DFT results

When CdI2-type stannic selenide is calculated with r2SCAN, the calculated direct gap E$_g$,dir is 1.236 eV. When it is measured, the smallest direct gap is 1.97 eV (CdI2 type, single crystal, 77 K, allowed direct transitions, optical absorption edge). We ran r2SCAN on FeCoNi in No. 107 (+1% biaxial strain in the (100) plane) and found that its magnetization M is 1.80 μB/atom. In the lab, unstrained Fe0.333Co0.333Ni0.333 (alloy, Fm-3m) shows a saturation moment per atom of 1.702 μB (5 K, SQUID magnetometry). We ran optB88-vdW on ZnBi$_5$ in No. 189 (at 6 GPa) and found that its volume per atom is 28.4 A^3/atom. We ran PBE+U on zinc silicon nitride (ZnSiN$_2$) in No. 14 (-0.5% biaxial strain in the (001) plane) and found that its conduction-band effective mass is 0.32 m0. We ran PBE0 on HgZnSiSe2S2 in P-4 (+3% biaxial strain in the (110) plane) and found that its calculated band-gap energy is 2.51 eV. We ran RPBE on barium aluminum tantalate (Ba$_2$AlTaO$_6$) in No. 123 (+2% biaxial strain in the (001) plane) and found that its calculated band-gap energy is 0.88 eV. When TiNbS4 in R-3m is calculated with LDA (remark: doubtful: it includes the strain energy of another functional's geometry), the heat of formation is -1.02 eV atom⁻¹. We ran PBE+D3(BJ) on WMoS$_4$ in No. 187 (+2.25% biaxial strain in the (0001) plane) and found that its static dielectric constant is 12.6. When MgCdGa$_4$O$_8$ in No. 216 (+1% uniaxial strain along [110]) is calculated with PBEsol, the calculated density is 5.837 g/cm3, the average nearest-neighbor distance is 2.007 angstrom, the shortest bond length from Cd to its first coordination sphere is 2.107 angstrom, the maximum distance from Cd to its first-shell neighbors is 2.107 angstrom and the mean lateral strain ε$_{lat}$ is -0.329 %. When zinc monoselenide (ZnSe) in No. 129 (+1.5% biaxial strain in the (001) plane) is calculated with PET-MAD-S 1.6+D3(BJ) (machine-learned potential), the total energy per atom referenced to zero strain is 1.932 meV atom⁻¹ and the mean in-plane stress σ$_∥$ (positive = tensile) is 0.911 GPa. When cubic ruthenium ditelluride (+2% biaxial strain in the (001) plane) is calculated with PBE, the volume per atom is 23.3 A^3/atom. When unstrained RuTe2 (Pa-3) is measured, the volume is 21.75 Å³/atom (diffraction). We ran HSE06 on a sheet of manganous chloride (MnCl$_2$) and found that its electron affinity is 3.24 eV. When Mg$_3$Zn$_3$STe$_5$ in No. 156 is calculated with PBEsol+D3(BJ), the heat of formation is -0.55 eV atom⁻¹. When Al2NP in P3m1 is calculated with PBEsol, the calculated density is 2.749 g/cm3, the average nearest-neighbor distance is 2.025 angstrom, the cell parameter a is 3.458 angstrom, the unit-cell parameter c is 5.770 angstrom and the average distance from the Al site to its first coordination shell is 2.014 angstrom. When Al$_5$Ga$_2$N$_7$ in No. 160 is calculated with PET-OMat-S (machine-learned potential), the heat of formation is -1.18 eV atom⁻¹. We ran PW91 on a sheet of Ge$_2$WCrTe$_6$ (+1.2% biaxial strain in its plane) and found that its calculated band-gap energy is 0.00 eV. When ZrCrN$_2$ in No. 123 (on the lattice of ZrTiN2) is calculated with PBEsol, the N(E) within ~0.2 eV of E$_F$ is 0.360 states/eV per atom, the average electron speed at the Fermi level is 5.627 10⁵ m/s, the spin polarization near the Fermi level is 25.37 % and the maximum site-projected spin moment is 2.465 Bohr magnetons. We ran vdW-DF-cx on Zr2TiMoSe8 in P2/m (-1.5% uniaxial strain along [010]) (remark: doubtful: the average over energy may be far from the value at the Fermi level itself, and can even change the other way) and found that its N(E) within ~0.4 eV of E$_F$ is 0.456 states/eV per atom. We ran SevenNet-0+D3(BJ) (machine-learned potential) on MgGeTi2O6 in R3 (-3% biaxial strain in the (11-20) plane) and found that its total energy per atom referenced to zero strain is 4.937 meV atom⁻¹ and its mean in-plane stress σ$_∥$ (positive = tensile) is -4.882 GPa. We ran LDA on HfTiS4 in P2/m (remark: doubtful: it includes the strain energy of another functional's geometry) and found that its heat of formation is -1.58 eV atom⁻¹. When Cd2Zn5S6Se in R3m is calculated with SevenNet-l3i5 (machine-learned potential), the volume per atom is 22.3 A^3/atom. When In$_3$GaAs$_3$P in No. 38 is calculated with MACE-MPA-0 (machine-learned potential), the bulk modulus B is 58 GPa. We ran PBE on NbZrCN in No. 160 (at 10 GPa) and found that its volume per atom is 11.4 A^3/atom. We ran PET-OMat-S (machine-learned potential) on Co$_2$RhAl$_3$ in No. 123 and found that its heat of formation is -0.75 eV atom⁻¹.